Simulation summary

rev-vdW-DF2 gives trigonal Pt6SeS5Te6 (P31m) (remark: doubtful: it includes the strain energy of another functional's geometry) a formation energy of -0.3 eV per atom.
PBE+D3(BJ) gives a 2D form of monoclinic BiSb3Te6 (Pm) (layer count 1) a formation energy of -0.1 eV per atom.
PET-OMat-S (machine-learned potential) gives a 2D form of rhombohedral GeBi2Te4 (R3m) (layer count 1) (remark: doubtful: it includes the strain energy of another functional's geometry) a formation energy of -0.2 eV per atom.
PET-MAD-S 1.6+D3(BJ) (machine-learned potential) gives monoclinic GeSi2N4 (P2_1/m) a formation energy of -1.0 eV per atom.
rev-vdW-DF2 predicts that orthorhombic MoReS4 (Pmma) has a formation energy of -0.8 eV per atom.
PBE predicts that hexagonal CsCdBr3 (P6_3/mmc) has a formation energy of -1.4 eV per atom. When it is measured, the formation enthalpy is -743 kJ/mol (powder, 298.1 K, solution calorimetry).
PBE+D3(BJ) gives a sheet of LuLaTe6 (Amm2) (1 layer) a formation energy of -0.9 eV per atom.
PET-OMat-S (machine-learned potential) predicts that a 2D form of tetragonal PtCdSb3 (I4mm) (layer count 1) (remark: doubtful: it includes the strain energy of another functional's geometry) has a formation energy of 0.1 eV per atom.